Crystal & Symmetry & Case & Functional & Remark & Result & experiment \\
\hline
HCoO$_2$ & Cmc2$_1$ & - & vdW-DF-cx & - & cell volume per atom 7.7 Å³ per atom & HCoO2 (P63/mmc): volume 7.77 Å³/atom (diffraction) \\
LiCuSc$_2$S$_4$ & I$\bar{4}$2m & - & optB88-vdW & - & CBM effective mass 1.45 m_0 & - \\
HfGeO4 & I41/amd & - & PBEsol & - & CBM effective mass 0.45 m_0 & - \\
Mg$_2$LaAg & F$\bar{4}$3m & - & LDA & - & DOS within ~0.2 eV of E$_F$ 0.577 states/eV per atom; mean Fermi velocity ⟨v$_F$⟩ 3.497 10⁵ m/s & - \\
Ag$_2$InBiCl$_6$ & R3 & - & r2SCAN & - & lowest zone-center optical phonon frequency (negative if imaginary) 38.74 cm-1; average ε$_∞$ 4.161; long-wavelength index of refraction (isotropic average) 2.040; optical anisotropy Δn (n$_e$ − n$_o$) -0.018 & - \\
Y$_2$Sc$_4$In$_2$PN & I4/mmm & - & r2SCAN & - & cell volume per atom 22.0 Å³ per atom & - \\
Ca$_2$AuAs & Fm$\bar{3}$m & - & vdW-DF3-opt2 & - & cell volume per atom 23.2 Å³ per atom & - \\
In$_2$CuGa$_3$O$_6$ & C2/m & - & PBEsol & - & DOS within ~0.4 eV of E$_F$ 0.213 states/eV per atom & - \\
CdZnO$_2$ & P3m1 & - & HSE06 & - & calculated direct gap E$_g$,dir 0.952 eV & - \\
CdPb$_3$S$_4$ & Pm$\bar{3}$m & - & PBEsol & - & cell volume per atom 24.3 Å³ per atom & - \\
SrCuGa$_2$Sn & Imm2 & - & r2SCAN & - & formation energy -0.41 eV per atom & - \\
Hf$_2$SnPtSe$_8$ & P3m1 & - & LDA & - & calculated band gap 0.18 eV & - \\
TiTa$_2$Nb$_3$C$_3$ & R3 & - & HSE06 & - & cell volume per atom 13.7 Å³ per atom & - \\
CaRh$_2$B$_2$ & Fddd & - & HSE06 & doubtful: it includes the strain energy of another functional's geometry & formation energy -0.74 eV per atom & - \\
Na$_2$Bi$_2$O$_2$SSe & P4mm & -0.75% uniaxial deformation along [001] & r2SCAN+D4 & - & lowest zone-center optical phonon frequency (negative if imaginary) -35.58 cm-1; average ε$_∞$ 7.234; long-wavelength index of refraction (isotropic average) 2.689 & - \\
Zr$_2$PdCu$_3$In$_2$ & P$\bar{4}$m2 & - & LDA & - & DOS within ~0.2 eV of E$_F$ 0.255 states/eV per atom & - \\